{"formula": "ScTiCu3Al", "sg": "R3m", "case": "element: H", "xc": "DFT-r2SCAN", "mean binding energy of the H that fills it [eV]": 0.31}
{"formula": "Ag2MnI4", "sg": "#121", "xc": "r2SCAN+U+rVV10", "volume [Å³/atom]": 36.0}
{"formula": "Li2ZrF6", "sg": "P-31m", "case": "metal: Li, role: anode", "xc": "DFT-r2SCAN", "mean voltage with Li down to 0.05 V [V]": 1.21, "capacity for Li down to 0.05 V [mAh/g]": 489, "change of volume with Li down to 0.05 V [%]": 20}
{"formula": "SiPN3", "sg": "Cc", "xc": "DFT-r2SCAN", "net magnetic moment [μB/atom]": 0.00}
{"formula": "Cr3NiAs4", "sg": "#51", "xc": "DFT-PBE", "net magnetic moment [μB/atom]": 0.00}
{"formula": "Sc6NiSi3", "sg": "#38", "xc": "DFT-r2SCAN", "volume [Å³/atom]": 19.1}
{"formula": "LiSr2NiO6", "sg": "#166", "xc": "r2SCAN+U", "density [g/cm³]": 4.90, "energy above competing phases [meV/atom]": 217, "states at Fermi level [per eV per atom]": 0.40}
{"formula": "NbMo3Ga3", "sg": "#187", "xc": "r2SCAN+rVV10", "net magnetic moment [μB/atom]": 0.00}
{"formula": "BaGe2S4", "sg": "C2/m", "xc": "DFT-r2SCAN", "formation energy [eV/atom]": -0.88}
{"formula": "cuprite (cuprous oxide)", "experiment": "band gap 2.1 eV (direct)", "xc": "DFT-HSE06", "calculated least direct gap [eV]": 2.06}
{"formula": "HgIn2SeS3", "sg": "#11", "xc": "r2SCAN+rVV10", "net magnetic moment [μB/atom]": 0.00}
{"formula": "BaMnO2", "sg": "#14", "xc": "r2SCAN+U", "largest atomic moment [μB]": 3.87, "magnetisation [T]": 0.00, "lead of parallel spins over the best other order [meV per magnetic atom]": -144}
{"formula": "Tl2Pt3Se2S2", "sg": "#10", "xc": "r2SCAN+rVV10", "volume [Å³/atom]": 22.2}
{"formula": "cubic potassium borohydride", "sg": "#216", "experiment": "KBH4 (P42/nmc): volume 12.01 Å³/atom (diffraction)", "xc": "DFT-PBE", "volume [Å³/atom]": 12.7}
{"formula": "BaLu2S4", "sg": "Cmcm", "xc": "DFT-HSE06", "calculated band gap [eV]": 2.11}
{"formula": "Ba2Ge", "sg": "#62", "xc": "DFT-r2SCAN", "formation energy [eV/atom]": -0.64}
{"formula": "Fe3Co3Ge2", "sg": "#115", "xc": "r2SCAN+rVV10", "net magnetic moment [μB/atom]": 1.40}
{"formula": "RbCdAs", "sg": "#62", "xc": "r2SCAN+rVV10", "volume [Å³/atom]": 26.8}
{"formula": "LaRhSb", "sg": "#62", "xc": "DFT-r2SCAN", "formation energy [eV/atom]": -1.10}
{"formula": "Sr2BN2I", "sg": "#187", "xc": "r2SCAN+rVV10", "formation energy [eV/atom]": -1.50}
{"formula": "SrZnOS", "sg": "I212121", "xc": "r2SCANh", "calculated least direct gap [eV]": 3.50, "density [g/cm³]": 4.40, "energy above competing phases [meV/atom]": 252}
{"formula": "CsGdO2", "sg": "#166", "xc": "DFT-r2SCAN", "volume [Å³/atom]": 19.1}
{"formula": "PbSnSeS", "sg": "#31", "xc": "r2SCAN+rVV10", "density [g/cm³]": 6.81, "cohesive energy [eV/atom]": 3.65}
{"formula": "BaCuO2", "sg": "Cmcm", "xc": "DFT-r2SCAN", "largest atomic moment [μB]": 0.60, "magnetisation [T]": 0.00, "lead of parallel spins over the best other order [meV per magnetic atom]": -2}